According to vdW-DF-C09, calcite-type aluminium orthoborate ((0001) in-plane biaxial strain of +1.5%) has a cell volume per atom of 8.2 Å^3/atom. Experimentally, unstrained AlBO3 (R-3c) has a volume of 7.91 Å³/atom (diffraction).
At the PET-OMat-S (machine-learned potential) level, ordered In0.25Ga0.75Sb in Amm2, No. 38 shows a ΔH_f of -0.12 eV per atom.
At the GGA-PBEsol level, Hg2ZnTe3 in C2 (+0.5% uniaxial strain along [001]) shows a lattice parameter a of 7.438 angstrom, a b-axis length of 4.562 angstrom, a unit-cell edge length c of 10.10 angstrom, a ρ_calc of 8.239 g/cm^3, a mean NN distance of 2.687 angstrom and a minimum distance from Hg to its nearest neighbors of 2.730 angstrom.
According to GGA-PBE, In7PAs3Sb3 in Imm2 has a lattice parameter a of 4.496 angstrom, a b-axis length of 4.496 angstrom, a unit-cell edge length c of 44.32 angstrom, a ρ_calc of 5.282 g/cm^3, a mean NN distance of 2.720 angstrom and a minimum distance from As to its nearest neighbors of 2.701 angstrom.
At the LAK level, BiKMn in P4/nmm, No. 129 shows a cell volume per atom of 33.0 Å^3/atom.
At the LAK level, tetragonal zirconium(IV) oxide (remark: doubtful) shows a reciprocal of the direction-averaged inverse hole effective mass of 1.504 m0.
According to PET-OMAD-S (machine-learned potential), NbRu3Ti2 in P4/mmm, No. 123 has a lowest zone-center optical phonon frequency (negative if imaginary) of 103.6 1/cm.
At the PET-OMat-S (machine-learned potential) level, BaO6PbSn2 in Amm2, No. 38 ((001) in-plane biaxial strain of -1.6%) shows a strain-induced change in total energy of 6.491 meV per atom and an avg. in-plane stress (+ = tension) of -4.617 GPa.
According to GGA-PBEsol, PtPdNi2Si4 in Pm (-2% biaxial strain in the (010) plane) has an electronic density of states near the Fermi level (within about 0.2 eV) of 0.308 states/eV per atom, a strain-induced change in total energy of 6.048 meV per atom and an avg. in-plane stress (+ = tension) of -3.704 GPa.
At the GGA-PBEsol level, cobalt monoaluminide in P213, No. 198 (+1% strain along the [001] axis, no transverse cell relaxation) shows an electronic density of states near the Fermi level (within about 0.2 eV) of 0.792 states/eV per atom, a strain-induced change in total energy of 1.102 meV per atom and a uniaxial stress (+ tensile, − compressive) of 3.046 GPa.
According to rVV10, MoS2Te2W in P-6m2, No. 187 ((0001) in-plane biaxial strain of +0.8%) has a lowest zone-center optical phonon frequency (negative if imaginary) of 26.65 1/cm.
According to GGA-PBEsol, Al2Ga4P3Sb3 in Pm, No. 6 has an average of the 4 shortest interatomic distances from the Sb site of 2.601 angstrom.